Computed values

compound, symmetry, system, method, remark, computed band gap [eV], expt.
VZr2NbO8, I-4, -, r2SCAN, -, 0.85, -
Ba2BiNbO6, "I4/m, No. 87", -, HSE06@PBE, -, 3.50, "Ba2BiNbO6 (double perovskite, R-3): band gap = 2.8 eV (film, 300 K, UV-vis-NIR absorption)"
Ca2Ti2O5S, Amm2, -, HSEsol, -, 3.09, -
thortveitite-type Zn2V2O7(110) surface, -, film thickness 15.1 Å, PBEsol, -, 2.10, -
GeHfO4, P21/m, "(010) surface, 3.9 Å film", HSE06@PBE, -, 6.30, -
LiFeP, P4/nmm, "(100) surface, 5.5 Å film", r2SCAN, doubtful, 0.00, -
Al4GeO8(001) surface, "C2/m, No. 12", film thickness 15.1 Å, HSE06@PBE, -, 3.95, -
PtPBr, "P3m1, No. 156", "isolated sheet, N = 3 layers", PBE+D3(BJ), -, 0.58, -
Mg2PCl(11-20) surface, "P3m1, No. 156", film thickness 5.9 Å, HSE06@PBE, -, 1.89, -
Li2Te, -, "(111)-oriented film, ~11 Å thick, outermost Li replaced by Na", SCAN, -, 2.05, -
zinc blende ZnS, -, -, r2SCANh, -, 3.48, "band gap = 3.84 eV (β, zincblende)"
Ni3ZnPt2, "C2/m, No. 12", -, PBE, -, 0.00, -
B11 TiCu(001) surface, -, film thickness 11.9 Å, PBE, -, 0.00, -
NaIn2Ga3O6, -, isolated sheet, PBEsol, -, 0.00, -
PbCdSeTe(11-20) surface, "R3m, No. 160", film thickness 8.7 Å, HSE06, -, 2.34, -
ordered Mg0.5Zn0.5O(11-20) surface, "P-6m2, No. 187", film thickness 5.2 Å, GLLB-SC, -, 3.46, "Mg0.5Zn0.5O (alloy): band gap = 4.5 eV (film, metastable solid solution)"
HfZrSiGeO8, "I-4, No. 82", -, PBE0@PBE, -, 6.88, -
YGaN2, P3m1, -, HSE06@PBE, -, 2.01, -
Ca2Si(111) surface, "Fm-3m, No. 225", film thickness 8.3 Å, r2SCAN+D3(BJ), -, 1.06, bulk Ca2Si (Pnma): band gap = 0.9 eV (298 K)
CaFeCoP2, "I-4m2, No. 119", -, PBE, -, 0.00, -
AlGaZnO4, Imma, -, HSE06@PBE, -, 5.09, -
FeMoSi2(100) surface, "P2_1, No. 4", film thickness 9.3 Å, r2SCAN, -, 0.00, -
HfTiSi2, Pmn21, "(100) surface, 7.4 Å film", RPBE, -, 0.00, -
Ge2NPO, "Cc, No. 9", -, HSE06@PBE, -, 3.22, -
C54 TiGe2(100) surface, "Fddd, No. 70", film thickness 3.8 Å, WC, -, 0.00, "bulk TiGe2 (Fddd): band gap = 0 eV (metallic, no gap)"
Sn2GeSiO8, P-1, -, HSE06@PBE, -, 3.40, -
rock salt LuSe(110) surface, "Fm-3m, No. 225", film thickness 9.8 Å, PBE, -, 0.00, -
ordered InP0.75As0.25(010) surface, "Cm, No. 8", film thickness 4.2 Å, HSE06@PBE, -, 2.62, -
ordered InSe0.5S0.5, "R3m, No. 160", -, HSE06@PBE, -, 1.04, -
Sn2PtSe6, "R-3, No. 148", -, PBE+D3(BJ), -, 0.22, -
Ga4Te2SeS, Cm, "sheet, 3 layers", HSE06@PBE, -, 1.46, -
As2Sb2SeTe5, "Pm, No. 6", -, PBE+D3, -, 0.19, -